Computed values

Te4Sb3AsBr4 in Cm, on the lattice of Te4Sb3AsI4
functional: PET-MAD-S 1.6+D3(BJ) (machine-learned potential)
remark: without LO-TO splitting
top zone-centre optical mode: 193 cm⁻¹

Ti<sub>3</sub>GaN<sub>2</sub> in P6<sub>3</sub>/mmc, No. 194
functional: SevenNet-l3i5 (machine-learned potential)
remark: without LO-TO splitting
top zone-centre optical mode: 593 cm⁻¹

CuScSn in P6<sub>3</sub>mc, No. 186, in the unit cell of CuTiSn
functional: r2SCAN meta-GGA
remark: without LO-TO splitting
top zone-centre optical mode: 323 cm⁻¹

Mn<sub>2</sub>CoZn in P4mm, No. 99, (100)-plane biaxial strain: -1.5%
functional: GGA-PBEsol
remark: doubtful; without LO-TO splitting
top zone-centre optical mode: 275 cm⁻¹

MgCd2ZnSe4 in P-42m
functional: PET-OMat-S (machine-learned potential)
remark: without LO-TO splitting
top zone-centre optical mode: 271 cm⁻¹

CaWF<sub>6</sub> in Fm-3m, No. 225
functional: GGA-PBEsol
remark: without LO-TO splitting
top zone-centre optical mode: 652 cm⁻¹

Mg2NbRh4In in P4/mmm
functional: PET-OMat-S (machine-learned potential)
remark: without LO-TO splitting
top zone-centre optical mode: 316 cm⁻¹

AgSbSe2 in Pnma, on the lattice of AgSbS2
functional: r2SCAN meta-GGA
remark: without LO-TO splitting
top zone-centre optical mode: 249 cm⁻¹

MgZrZn in P4/nmm, No. 129
functional: BLYP
remark: without LO-TO splitting
top zone-centre optical mode: 235 cm⁻¹

AlB<sub>4</sub>P<sub>3</sub>As<sub>2</sub> in R3m, No. 160, pressure: 1.5 GPa
functional: GGA-PBEsol
remark: without LO-TO splitting
top zone-centre optical mode: 768 cm⁻¹

Sc<sub>2</sub>InAlN<sub>4</sub> in R-3m, No. 166, (0001)-plane biaxial strain: +1.5%
functional: r2SCAN meta-GGA
remark: without LO-TO splitting
top zone-centre optical mode: 673 cm⁻¹

ZrNbAl<sub>4</sub> in F-43m, No. 216, (001)-plane biaxial strain: +0.5%
functional: PET-OMat-S (machine-learned potential)
remark: without LO-TO splitting
top zone-centre optical mode: 500 cm⁻¹

Sr<sub>2</sub>ScO<sub>3</sub>Cl in P4/nmm, No. 129, uniaxial strain ∥ [110]: -1.5%
functional: GGA-PBEsol
remark: without LO-TO splitting
top zone-centre optical mode: 646 cm⁻¹

LaNb2Ru3 in P4/mmm, +1.6% biaxial strain in the (100) plane
functional: HSE06 hybrid DFT
remark: without LO-TO splitting
top zone-centre optical mode: 285 cm⁻¹

ScTiB4 in P6/mmm
functional: GGA-PBEsol
remark: without LO-TO splitting
top zone-centre optical mode: 869 cm⁻¹

HgPtCl<sub>6</sub> in C2/m, No. 12
functional: vdW-DF
remark: without LO-TO splitting
top zone-centre optical mode: 299 cm⁻¹

AlSc<sub>2</sub>Ga<sub>2</sub>N<sub>5</sub> in R-3m, No. 166
functional: r2SCAN meta-GGA
remark: without LO-TO splitting
top zone-centre optical mode: 728 cm⁻¹

RhCu2Ga in P4/mmm, +1% uniaxial strain along [110]
functional: SevenNet-0 (machine-learned potential)
remark: without LO-TO splitting
top zone-centre optical mode: 222 cm⁻¹

CaCoPtO<sub>6</sub> in P312, No. 149
functional: HSE06 hybrid DFT
remark: doubtful: the run may have ended in a false, metastable or unconverged electronic or spin state; without LO-TO splitting
top zone-centre optical mode: 809 cm⁻¹

alpha-magnesium dichloride
functional: optPBE-vdW
remark: without LO-TO splitting
top zone-centre optical mode: 337 cm⁻¹

LiLuPdSn in F-43m, No. 216, in the unit cell of LiLuNiSn
functional: MACE-MPA-0 (machine-learned potential)
remark: without LO-TO splitting
top zone-centre optical mode: 420 cm⁻¹

MgInNO in Pmc2<sub>1</sub>, No. 26
functional: SevenNet-l3i5 (machine-learned potential)
remark: without LO-TO splitting
top zone-centre optical mode: 566 cm⁻¹

VPd2Zn in P4/mmm
functional: HSE06 hybrid DFT
remark: without LO-TO splitting
top zone-centre optical mode: 271 cm⁻¹

copper gallium telluride in P-4m2, No. 115
functional: GGA-PBEsol
remark: without LO-TO splitting
top zone-centre optical mode: 220 cm⁻¹

Sr<sub>2</sub>ZnCdO<sub>2</sub>S<sub>2</sub> in Cm, No. 8
functional: r2SCAN meta-GGA
remark: without LO-TO splitting
top zone-centre optical mode: 528 cm⁻¹

chromium hexafluoride in R-3, No. 148
functional: vdW-DF3-opt2
remark: without LO-TO splitting
top zone-centre optical mode: 702 cm⁻¹

γ-TiCu, (100)-plane biaxial strain: +1.2%
functional: GAM
remark: without LO-TO splitting
top zone-centre optical mode: 307 cm⁻¹

lanthanum yttrium oxide in P3m1, No. 156, (0001)-plane biaxial strain: -2.25%
functional: r2SCAN meta-GGA
remark: without LO-TO splitting
top zone-centre optical mode: 492 cm⁻¹

Cd<sub>6</sub>ZnSe<sub>7</sub> in R3m, No. 160
functional: r2SCAN meta-GGA
remark: without LO-TO splitting
top zone-centre optical mode: 224 cm⁻¹

Ca<sub>3</sub>GaAsO<sub>3</sub> in P6<sub>3</sub>/mmc, No. 194
functional: MACE-MPA-0 (machine-learned potential)
remark: without LO-TO splitting
top zone-centre optical mode: 774 cm⁻¹

MgCu<sub>3</sub>B in Amm2, No. 38
functional: HSE06 hybrid DFT
remark: without LO-TO splitting
top zone-centre optical mode: 516 cm⁻¹

wolframite indium tantalate in P2/c, No. 13, (001)-plane biaxial strain: +0.5%
functional: HSE12s
remark: without LO-TO splitting
top zone-centre optical mode: 846 cm⁻¹
observed: unstrained InTaO4 (P2/c): highest zone-centre phonon = 829 cm⁻¹ (powder, Raman scattering)